Simulation summary

formula & symmetry & theory & Abbe number on HSE06's bands & electronic permittivity by independent particles on HSE06's bands & absorption coefficient at 193 nm on HSE06's bands [per μm] & measured \\
\hline
NaMnF4 & P21/c & HSE06 with independent particles & 34.4 & 2.16 & 1.01 & - \\
MgCoF6 & R-3 & HSE06 with independent particles & 6.7 & 2.72 & 5.53 & - \\
Mg3TeO6 & R-3 & HSE06 with independent particles & 54.1 & 2.99 & 13.95 & - \\
2H-CuAlO2 & P63/mmc & HSE06 with independent particles & 16.4 & 4.22 & 67.22 & CuAlO2 (R-3m): electronic permittivity 5.1 (single crystal, in the basal plane, fit to refractive-index dispersion from interference fringes) \\
spinel ZnMn2O4 & - & HSE06 with independent particles & 21.4 & 4.20 & 63.05 & - \\
Cs2KMoF6 & Fm-3m & HSE06 with independent particles & 81.0 & 2.31 & 0.405 & - \\
rutile SnO2 & P42/mnm & HSE06 with independent particles & 32.2 & 3.64 & 18.16 & electronic permittivity 4 (rutile, directional average) \\
RbLiCrO4 & P31c & HSE06 with independent particles & 19.6 & 3.25 & 60.11 & - \\
MgZn3O4 & Cm & HSE06 with independent particles & 19.3 & 3.23 & 19.37 & - \\
AlGeO3 & P-31m & HSE06 with independent particles & 44.6 & 3.09 & 23.25 & - \\
rock-salt MnO & Fm-3m & HSE06 with independent particles & 27.4 & 4.16 & 35.15 & electronic permittivity 4.87 (295 K, infrared reflectivity) \\
K3GaO3 & C2/m & HSE06 with independent particles & 37.0 & 2.65 & 14.29 & - \\
alpha-Ga2O3 & R-3c & HSE06 with independent particles & 51.2 & 3.56 & 14.28 & electronic permittivity 3.69 (α, corundum) \\
Sr6SnO8 & Fm-3m & HSE06 with independent particles & 35.7 & 3.12 & 24.98 & - \\
MnO2 & I4/m & HSE06 with independent particles & 11.8 & 5.61 & 106.40 & - \\
K2NaMoF6 & Fm-3m & HSE06 with independent particles & 86.8 & 2.11 & 0.055 & - \\